Computed values

CuAu-ordered CuAlSe₂, -0.8% uniaxial strain along [110] | r²SCAN+D3(BJ) | lowest optical phonon at the zone centre (negative if imaginary) 52.24 cm⁻¹
AlTe (Fmm2) | vdW-DF-C09 | computed smallest direct gap 1.758 eV
CaBi2O6 (P-31m) | r²SCAN | formation energy -1.48 eV per atom
YAlO₂S (P4mm) | HSE06 (remark: doubtful) | hole mass (harmonic mean over directions) 0.778 m_e
SrLaNi2Sb2 (P-3m1) | r²SCAN+rVV10 | volume 24.3 Å³ per atom
FrAt (Pm-3m) | r²SCANh | computed band gap 3.69 eV
Ba4Mg2AgAuSn4 (Imm2) | PBEsol (remark: doubtful: it relaxed to a cell whose proportions differ from the given one's by over 8%) | volume 31.8 Å³ per atom
HfPb₂GeO₈ (Imm2) | BEEF-vdW | formation energy -1.66 eV per atom
Ba₂Ag₅LaSe₅S (Cm) | r²SCAN | hole mass (harmonic mean over directions) 0.661 m_e
MgMoSe₄ (C2/c), +3% biaxial strain in the (010) plane | rVV10 | energy relative to the unstrained cell 9.561 meV/atom | mean in-plane stress, positive in tension 1.987 GPa
SnSi₅ (I-4m2) | BEEF-vdW | transverse speed of sound in a polycrystal 4.097 km/s | elastic Debye temperature 476.6 K
Na₂BaSrBi₂ (P-4m2) | PBEsol (remark: without LO-TO splitting) | highest zone-center phonon frequency 155 cm⁻¹
La₄Pt₄SbP₃ (Imm2) | MACE-MPA-0 (machine-learned potential) | bulk modulus 101 GPa
CaF₂ (Pnnm) | r²SCAN | volume 15.8 Å³ per atom [experiment: CaF2 (Fm-3m): volume = 13.59 Å³/atom (298 K, diffraction)]
InAl₂N₃ (Imm2), +1% biaxial strain in the (010) plane | vdW-DF-cx | computed smallest direct gap 1.768 eV
Al₂Te₃ (Cm) | r²SCAN | mean electronic relative permittivity 6.884 | long-wavelength refractive index (mean over directions) 2.624
Cu2CdSnTeS3 (Cm) | r²SCAN+D3(BJ) (remark: doubtful: the gap is so narrow that the bands may be inverted) | mean electron effective mass 0.07 electron masses
InGaS₂Se (Cmc2₁), -2.25% uniaxial strain along [010], other dimensions held | SevenNet-0+D3(BJ) (machine-learned potential) | lowest optical phonon at the zone centre (negative if imaginary) 30.62 cm⁻¹
NaLiSrSiO₄ (I-4) | MACE-MPA-0 (machine-learned potential) | volume 12.5 Å³ per atom
Pb₃GeS₄ (R-3m) | PBEsol | formation energy -0.47 eV per atom
Ta₃Ir₂In₃ (P-62m) | PBEsol | resistivity at 300 K 69.3 μΩ cm
Zn₂STe (R3m), +3.6% shear strain between [0001] and [1-100] | HSE06 | mean distance to the nearest neighbour 2.445 Å | shortest distance from S to its first shell of neighbours 2.338 Å | longest distance from S to its first shell of neighbours 2.464 Å
CdBe₂S₂Se (Imm2), +1.6% uniaxial strain along [100] | v2-sregTM | computed smallest direct gap 2.094 eV
Ba₄SbTe₂Cl (I4/mmm) | MS1 (remark: doubtful) | mean electron effective mass 0.41 electron masses
W3V (Cmmm) | HISS (remark: without LO-TO splitting) | highest zone-center phonon frequency 282 cm⁻¹
Li₃CeBi₂ (P-3m1) | PBEsol | largest spin moment on one atom 0.944 μB
ZrAuAl (Amm2) | mBEEF (remark: doubtful: the cells may differ in a second way, such as a distortion that only some of them made, so their differences needn't come from the stated change) | density of states within about 0.4 eV of the Fermi level 0.576 states/eV per atom
AgAlIn₂ (Amm2) | PBEsol | lowest optical phonon at the zone centre (negative if imaginary) 66.27 cm⁻¹
KMg₄SbBi₂ (P4/mmm) | r²SCAN | volume 31.5 Å³ per atom
LaYRhCu (Amm2) | PET-OMat-S (machine-learned potential) | shear modulus (Hill average) 20.17 GPa | Young's modulus (Hill average) 55.13 GPa | Poisson's ratio (Hill average) 0.366 | longitudinal speed of sound in a polycrystal 3.658 km/s | transverse speed of sound in a polycrystal 1.679 km/s | elastic Debye temperature 198.4 K
Ga₄P₂AsSb (P-42m) | LDA (remark: doubtful: the gap is so narrow that the bands may be inverted) | hole mass (harmonic mean over directions) 0.085 m_e
half-Heusler TiCoSb (F-43m), -2% uniaxial strain along [110] | r²SCAN | density 7.638 g/cm³ | mean distance to the nearest neighbour 2.504 Å | shortest distance from Co to its first shell of neighbours 2.497 Å | longest distance from Co to its first shell of neighbours 2.557 Å | mean transverse strain 0.582 %